Simulation summary

B1 CaTe was studied in DFT (PBEsol), where its atomic volume equals 31 Å3/atom. When it is measured, the volume is 31.93 Å³/atom (diffraction).
monoclinic ordered Cd0.5Zn0.5Sn0.5Ge0.5O2 (Pm) was studied in HSE06 hybrid DFT, where its formation enthalpy equals -1.1 eV atom⁻¹.
Within MS-B86bl, tetragonal NbPt3 (I4/mmm) is found to have a computed energy band gap of 0.0 eV.
ZnSiN2 (R-3m) was studied in DFT (PBEsol), where its elastic stiffness c13 equals 103.1 GPa, its elastic stiffness c33 equals 502.2 GPa, its elastic stiffness c44 equals 64.93 GPa, its Poisson's ratio (Voigt–Reuss–Hill average) equals 0.285, its longitudinal sound velocity vl (polycrystalline) equals 8.442 km/s and its isotropic aggregate VS equals 4.628 km/s.
Within r2SCAN meta-GGA, trigonal ordered MgBeS0.5Se1.5 (P3m1) is found to have a volumetric mass density of 3.354 g/cm³, a ⟨dNN⟩ of 2.294 Å, a unit cell dimension a of 3.859 Å, a unit-cell edge length c of 12.88 Å and an average Mg-site bond length (4 nearest neighbors) of 2.473 Å.
triclinic CaReBr5Cl (P1) was studied in r2SCAN+rVV10 (remark: not the ground state), where its largest local magnetic moment (spin contribution) equals 2.072 μ_B.
cubic HfAuCd2 (F-43m) was studied in HSE06 hybrid DFT, where its elastic stiffness c44 equals 62.75 GPa and its Poisson's ratio (Voigt–Reuss–Hill average) equals 0.371.
Within PET-OMat-S (machine-learned potential), triclinic BaAg2GeSSe3 (P1) (+1% uniaxial strain along [100]) is found to have a strain energy of 0.335 meV atom⁻¹ and an axial stress under uniaxial loading (tensile positive) of 0.381 GPa.